Task: estimate the PBE result for neutral Al on the Sc site in C15 Al₂Sc in Fd3̄m, No. 227 (24-atom cell, Sc-rich).
Answer: formation energy E_f 2.47 eV

Task: estimate the PBE result for the TlMoCs₂F₆ (1 1 0) surface in Fm3̄m, No. 225 (13.5 Å film).
Answer: electron affinity 2.05 eV

Q: What does WC give for the (001) surface of rock-salt YBi in Fm-3m (18.7 Å film)?
A: The calculated electronic band gap is 0.00 eV.
Experiment gives bulk YBi (Fm-3m) a band gap of 0 eV (metallic, no gap).

Q: What does LDA give for the InBAs₂ (112̄0) surface in R3m, No. 160 (3.8 Å film)?
A: The valence band maximum below the vacuum level is 5.49 eV.

Task: estimate the RPBE result for the Ga₃NSb₂ (1 0 0) surface in I4̄m2, No. 119 (3.9 Å film).
Answer: work function Φ 4.05 eV

Q: What does HSE06 give for a two-dimensional crystal of Sc₂PCl₂I?
A: The electron affinity is 3.23 eV.

Task: estimate the PBE result for the PdPtGeSi (0 1 0) surface in Pmc2₁, No. 26 (6.2 Å film).
Answer: work function Φ 4.74 eV

Task: estimate the PBEsol result for Sb substituting for Si in Mg2SnSiO6 in R3 (1 in 4).
Answer: unit cell dimension a 5.124 Å, cell length c 13.82 Å, mean dopant-site bond length (CN = 6) 2.087 Å and relative change in volume per atom 4.722 %

Task: estimate the r2SCAN+D3(BJ) result for a Sb-for-W substitution in ordered W₀.₅Mo₀.₅S₂ in P6̄m2, No. 187 (1 in 4).
Answer: substitution energy 5.69 eV

Task: estimate the MS2 result for AlGa₂As₂Sb in I4̄m2, No. 119.
Answer: calculated direct band gap 0.525 eV

Task: estimate the PBE result for the (010) surface of Al4P3As in Cm (9.8 Å film).
Answer: surface energy 0.84 J/m^2

Q: What does PBEsol give for ordered MgZnSi₀.₅Ge₀.₅O₄ in Imm2, No. 44?
A: The V/N is 9.9 A^3/atom.